Simulation summary

When a neutral missing tin atom in Zn2SnGeO6 in #146 (40-atom cell, chemical potentials of the pure elements) is calculated with LDA (remark: doubtful: it includes the strain energy of another functional's geometry), the defect formation energy is 9.44 eV.

We ran PBEsol on a carbon-on-phosphorus substitution in CuAu-ordered Ga2PAs (substitution level 1/8) and found that its lattice constant a is 3.877 Å, its lattice constant c is 5.504 Å, its mean distance from the doped site to its 4 nearest neighbours is 2.019 Å and its change in volume per atom is -3.102 %.

When the KLiZnS2 (100) surface in #119 (slab thickness = 7.8 Å) is calculated with PBE0@PBE, the calculated smallest direct gap is 4.475 eV.

We ran vdW-DF-C09 on the hexagonal diamond Sn (0001) surface (3.8 Å thick hydrogen-passivated film) and found that its ionization potential is 4.94 eV.

We ran revPBE+D3(BJ) on a phosphorus-on-oxygen substitution in KSrCO3F in #187 (substitution level 1/18) and found that its net spin moment of the cell is 1.002 μB and its largest spin moment on one atom is 0.348 μB.

When the half-Heusler TiPtGe (110) surface in #216 (slab thickness = 8.4 Å) is calculated with PET-MAD-S 1.6+D3(BJ) (machine-learned potential), the surface energy is 2.37 J/m².

When the GeSiO4 (110) surface in #20 (slab thickness = 10.0 Å) is calculated with r²SCAN, the electron affinity is 3.87 eV.

When the Lu2Pd2In (100) surface in #127 (slab thickness = 3.8 Å) is calculated with optB88-vdW, the work function is 3.10 eV.

We ran SevenNet-l3i5 (machine-learned potential) on tetragonal SiS2 in I-42d and found that its volume is 23.3 Å³ per atom. In the lab, SiS2 (I-42d) shows a volume of 21.34 Å³/atom (diffraction).

When a neutral boron antisite on the aluminum site (site 2 of 2) in AlBN2 in #156 (-2% biaxial epitaxial strain on (0001) (ordered-phase indexing), 32-atom simulation cell, elemental phases as reference) is calculated with PET-OMat-S (machine-learned potential), the defect formation energy is -0.18 eV.

When the (110) surface of VFeSb in F-43m (8.2 Å film) is calculated with PBE (remark: doubtful), the net moment is 0.00 μB per atom.

We ran r2SCAN+rVV10 on the wurtzite CdS (11-20) surface (slab thickness = 10.3 Å) and found that its surface energy is 0.55 J/m².

When a neutral selenium antisite on the tellurium site in Ag4SeTe in #7 (24-atom cell, chemical potentials of the pure elements) is calculated with PBEsol, the defect formation energy is 0.03 eV.

We ran PET-OMat-S+D3(BJ) (machine-learned potential) on the (001) surface of SnS2 in Fd-3m (5.3 Å film) and found that its surface energy is 0.50 J/m².

We ran PBEsol on an iodine-on-bromine substitution in AgNaBr2 in #166 (substitution level 1/14) and found that its substitution energy is 0.39 eV.

We ran PBEsol on the (11-20) surface of TiNbCN in R3m (6.1 Å film) and found that its density of states within about 0.2 eV of the Fermi level is 0.447 states/eV per atom.